Calculated properties

Task: estimate the DFT (PBEsol) result for Ba₃SrZr₂S₄Te₄ (space group Amm2).
Answer: cell parameter a 7.023 angstrom, unit cell dimension b 7.023 angstrom, c-axis length 17.08 angstrom, density ρ 5.207 g cm⁻³ and average nearest-neighbor distance 2.844 angstrom

Task: estimate the v2-sregTM result for NaNbO3 (space group Pm-3m) (at 2 GPa) (remark: doubtful).
Answer: hole effective mass (harmonic mean over directions) 1.584 m_e

Task: estimate the DFT (LDA) result for AuS₂I (space group C222₁) (remark: doubtful: it relaxed to a cell whose proportions differ from the given one's by over 8%; without LO-TO splitting).
Answer: highest-frequency Γ mode without LO–TO splitting 605 1/cm

Q: What does DFT (r2SCAN) give for V4AuAsO2 (space group P-6m2) (on the lattice of Ti4AuAsO2)?
A: The calculated band gap is 0.00 eV.

Task: estimate the hybrid DFT (HSE06) result for a nanosheet of GeBiGaTe₄ (remark: doubtful: this k-mesh is coarse for a metal).
Answer: electron affinity (EA) 4.68 eV

Task: estimate the hybrid DFT (HSE06) result for Al3B3N3SbP2 (space group P31m) (+1.5% biaxial strain in the (0001) plane).
Answer: calculated direct band gap 1.250 eV, optical transition energy (median) 6.690 eV, E(ε) − E(0) 6.888 meV/atom and mean in-plane stress (negative in compression) 5.897 GPa

Q: What does r2SCANh give for rhombohedral Sb₂Te₃ (space group R3̄m) (+3.38% shear strain between [1-100] and [0001])?
A: The calculated band gap is 0.49 eV.
Experimentally, unstrained Sb2Te3 (layered quintuple-layer structure, R-3m) has a band gap of 0.2 eV (scanning tunneling spectroscopy).

Task: estimate the DFT (PBEsol) result for Pt₃NiGe₄ (space group Pm).
Answer: bulk modulus 163 GPa

Q: What does hybrid DFT (HSE06) give for AgAl₄ (space group R3̄m) (-2.4% uniaxial strain along [1-100])?
A: The average DOS within approximately ±0.2 eV of the Fermi level is 0.256 states/eV per atom, the E(ε) − E(0) is 4.258 meV/atom and the uniaxial stress σ (positive in tension) is -3.166 GPa.

Q: What does r2SCAN+SOC give for Lu2NBi (space group P4/nmm)?
A: The volume per atom is 21.7 A^3/atom.

Q: What does r2SCAN+D3(BJ) give for SnGeBi₄Te₈ (space group Cm)?
A: The cell parameter a is 28.55 angstrom, the unit cell dimension b is 4.359 angstrom, the c-axis length is 7.557 angstrom, the density ρ is 7.262 g cm⁻³, the average nearest-neighbor distance is 3.022 angstrom and the β (conventional cell) is 95.10 degrees.

Task: estimate the SG4 result for CrSn₂ (space group Fddd).
Answer: average DOS within approximately ±0.4 eV of the Fermi level 0.818 states/eV per atom

Q: What does DFT (PBEsol) give for RuAg2O2F4 (space group C2/m) (-1% biaxial strain in the (010) plane) (remark: doubtful: it relaxed to a cell whose proportions differ from the given one's by over 8%)?
A: The E(ε) − E(0) is 0.485 meV/atom and the mean in-plane stress (negative in compression) is -0.159 GPa.

Task: estimate the PET-MAD-S 1.6 (machine-learned potential) result for Cu₃Al (space group P6₃/mmc) (-0.75% biaxial strain in the (10-10) plane).
Answer: volume per atom 11.9 A^3/atom

Q: What does MACE-MPA-0 (machine-learned potential) give for CaMg₂Hf₉C₃ (space group P3̄m1)?
A: The min. optical phonon freq. at Γ (imag. as negative) is 51.25 1/cm.

Task: estimate the hybrid DFT (HSE06) result for HfFePd6 (space group P4/mmm) (-1.6% biaxial strain in the (001) plane).
Answer: magnetic moment 0.56 Bohr magnetons per atom